Calculated properties

compound & space group & case & method & volume per atom [Å^3/atom] & measured \\
\hline
CaSc$_{2}$ZrO$_{6}$ & R3, rhombohedral & at 5 GPa & PBEsol & 12 & - \\
Al5As2P3 & R3m & - & SCAN+rVV10 & 21 & - \\
K$_{2}$NaH$_{2}$F & Cm, monoclinic & +2.4% biaxial strain in the (001) plane & PBEsol & 19 & - \\
NaICl2 & C2/c & -1% biaxial strain in the (001) plane & PBEsol & 30 & - \\
Mg$_{2}$PbGePAs$_{3}$ & P1, triclinic & - & HSE06 & 26 & - \\
Ac$_{4}$Se$_{3}$SBr$_{4}$ & I$\bar{4}$2m, tetragonal & - & PBEsol & 32 & - \\
Pb4SSe2Te & P2/m & +0.8% biaxial strain in the (001) plane & GFN1-xTB (tight binding) & 26 & - \\
RbLiZrF$_{6}$ & P312, trigonal & - & r2SCAN & 17 & - \\
scheelite-type LuVO4 & I41/a & - & HSE06 & 11 & LuVO4 (I41/amd): volume 12.80 Å³/atom (298 K, diffraction) \\
NaCu3O2 & P2 & - & PBEsol & 14 & - \\
AgCuGa$_{2}$Se$_{4}$ & I$\bar{4}$2m, tetragonal & - & HISS+SOC & 23 & - \\
Hf6TeSe3 & Amm2 & - & HSE06+D3(BJ) & 21 & - \\
Rb$_{2}$AgAuSe$_{2}$ & P$\bar{6}$m2, hexagonal & - & mBEEF & 30 & - \\
Zn$_{2}$Sc$_{2}$Zr & I4/mmm, tetragonal & - & HSE06 & 20 & - \\
Sn2SSe & I41/amd & at 2 GPa & PBEsol & 24 & - \\
Al3PAs2 & I-4m2 & +1% biaxial strain in the (001) plane & r2SCAN & 22 & - \\